First-principles data

When SSeTe4Zn6 (I222, no. 23) ((010) biaxial strain, ε = -0.8%) is calculated with HSE, the softest optical mode frequency at q = 0 (negative if unstable) is 50.22 cm⁻¹. When CN4Ta3Ti2 (P-6m2, no. 187) is calculated with GGA-PBEsol, the net magnetic moment μ is 0.04 μ_B/atom. When HfMoS3Te (P3m1, no. 156) is calculated with r²SCAN, the electronic DOS in a window of about ±0.2 eV centered on the Fermi energy is 0.186 states/eV per atom. When Cs5F4Cl (C2/m) (+3.38% shear strain between [100] and [010]) is calculated with r²SCAN (remark: without LO-TO splitting), the highest Γ-point phonon frequency is 203 cm⁻¹. When RbKSb2S4 (C2) is calculated with LDA (remark: doubtful: it includes the strain energy of another functional's geometry), the formation enthalpy is -0.79 eV atom⁻¹. When AlGa3Se4 (aluminum gallium selenide) (C2, no. 5) is calculated with GGA-PBEsol (remark: doubtful), the reciprocal of the direction-averaged inverse hole effective mass is 0.562 mₑ. We ran N12-SX on zinc-blende ZnSe (F-43m) (at 0.5 GPa) and found that its V/N is 22.7 Å³ per atom. When ZnSe (F-43m) at ambient pressure is measured, the volume is 22.55 Å³/atom (diffraction). We ran GGA-PBEsol on Na2Hf2O5 (sodium hafnium oxide) (C2/m, no. 12) (-0.75% uniaxial strain parallel to [100]) and found that its V/N is 16.3 Å³ per atom. When Hf2Zr2O (hafnium zirconium oxide) (P4/mmm, no. 123) is calculated with r²SCAN (remark: without LO-TO splitting), the highest Γ-point phonon frequency is 450 cm⁻¹. We ran GGA-PBEsol on RbTlS2 (rubidium thallium sulfide) (P-6m2, no. 187) and found that its ε(0) is 10.6. When CoMn3Ni4 (P4/mmm) is calculated with TASK (remark: not the ground state), the electronic DOS in a window of about ±0.2 eV centered on the Fermi energy is 0.498 states/eV per atom, the spin polarization near the Fermi level is -49.51 % and the maximum atom-resolved spin moment is 3.659 μB. When the Ta-Pd compound Ta3Pd2 (I4/mmm, no. 139) ((001) biaxial strain, ε = +2%) is calculated with EAM (force field), the softest optical mode frequency at q = 0 (negative if unstable) is 87.28 cm⁻¹. When the Cu-Ni compound Cu4Ni (C2/m, no. 12) (in the unit cell of Cu4Al) is calculated with r²SCAN, the ⟨dNN⟩ is 2.549 Å and the mean distance between the nickel site and the 12 closest atoms is 2.561 Å. We ran HSE on La6MoSe12 (lanthanum molybdenum selenide) (R-3, no. 148) and found that its crystal density is 5.513 g/cc, its ⟨dNN⟩ is 2.770 Å, its length of lattice vector a is 12.65 Å, its cell length c is 12.23 Å and its mean first-shell distance at the Se site is 2.883 Å. When BaCaO6RaW (F-43m, no. 216) is calculated with HSE, the calculated E_gap is 4.27 eV. We ran GGA-PBEsol on the Mg-Sc-Au compound Mg3Sc3Au2 (P-62m, no. 189) (in the unit cell of Mg3Sc3Rh2) and found that its phonon-limited in-plane resistivity ρab at 300 K is 59.98 μΩ-cm, its phonon-limited resistivity along the c axis at 300 K is 25.45 μΩ-cm, its electron-phonon coupling parameter is 0.432 and its electronic mean free path ℓ at 300 K is 4.384 nm.